DFT results

When the (100) face of TiAl3N4 in I4/mmm, No. 139 (6.2 Å thick film) is calculated with DFT (PBEsol), the calculated band-gap energy is 0.00 eV.
We ran r2SCAN+D3(BJ) on the (001) face of zinc monoxide in Pnma, No. 62 (13.0 Å thick film) and found that its calculated band-gap energy is 1.38 eV. In experiments on bulk ZnO (P63mc), the band gap is 3.24 eV (powder, diffuse reflectance).
We ran DFT-LDA on the (11-20) face of Ti4SnBiN2 in P-6m2, No. 187 (8.0 Å thick film) and found that its calculated band-gap energy is 0.00 eV.
We ran HSE06 hybrid DFT on Mg3ZnC4N8 in C2, No. 5 and found that its calculated band-gap energy is 5.15 eV.
We ran HSE06 hybrid DFT on a (100)-cut slab of TiMo2Al2 (thickness: approx. 10 Å, indexing: ordered cell, substitution: Ge for outermost Al) and found that its calculated band-gap energy is 0.00 eV.
We ran LAK on Cs2BeO2 in C2/m and found that its calculated band-gap energy is 2.75 eV.
We ran DFT (PBEsol) on the (010) face of Cs2PdS2 in Cmc2_1, No. 36 (12.5 Å thick film) and found that its calculated band-gap energy is 0.68 eV.
When the (10-10) face of Zr3Ir2AuAl3 in P-62m, No. 189 (18.9 Å thick film) is calculated with BEEF-vdW, the calculated band-gap energy is 0.00 eV.
We ran DFT (PBEsol) on Ta4InPbC2 in Amm2 and found that its calculated band-gap energy is 0.00 eV.
When the (100) face of SrSnS2F in P4/nmm, No. 129 (7.8 Å thick film) is calculated with r2SCAN+SOC, the calculated band-gap energy is 1.16 eV.
We ran rev-vdW-DF2 on a two-dimensional structure of cobaltic chloride in R-3, No. 148 (1L) and found that its calculated band-gap energy is 1.21 eV.
We ran DFT-LDA on Rh2NiSn in Fm-3m, No. 225 and found that its calculated band-gap energy is 0.00 eV.